Ti6PtIn (Pm-3) by PET-MAD-S 1.6 (machine-learned potential) (remark: without LO-TO splitting) → highest optical phonon frequency at Γ 281 1/cm
In2GaAlSb4 (R3m) by PET-OMAD-S+D3(BJ) (machine-learned potential) → K_0 50 GPa
Hf5Cr (Cmmm) by DFT (PBEsol) → K_0 121 GPa
Sr3Ca3GeO8 (C2/m), +3% biaxial strain parallel to (001) by rigid-ion Morse (force field) → strain energy 16.46 meV per atom, mean in-plane normal stress in the tension-positive convention 5.261 GPa
Sc4Ga3Si5 (Cm) by r²SCAN+SOC (remark: doubtful: it includes the strain energy of another functional's geometry) → ΔE_f -0.5 eV/atom
Sc3SiC (Pm-3m) by HSE06 hybrid DFT → ΔE_f -0.8 eV/atom
Ni2PtTe6 (R-3) by r2SCAN meta-GGA → electronic density of states near the Fermi level (within about 0.4 eV) 0.473 states/eV per atom, modulus of rigidity (Hill average) 21.67 GPa, Young's modulus (Voigt–Reuss–Hill average) 55.93 GPa, highest zone-center phonon frequency of the computed cell 220.6 1/cm, formation energy referenced to the P-3m1 phases of PtTe2 and NiTe2 3.988 meV per atom, ν_H 0.291
orthorhombic V2O5 (Pmmn), +1.5% biaxial strain parallel to (100) by DFT-LDA (remark: doubtful: it relaxed to a cell whose proportions differ from the given one's by over 8%) → calculated band gap 1.4 eV [experimental value: unstrained V2O5 (orthorhombic layered (Pmmn)): optical gap 2.3 eV (single crystal, 300 K, transmission EELS)]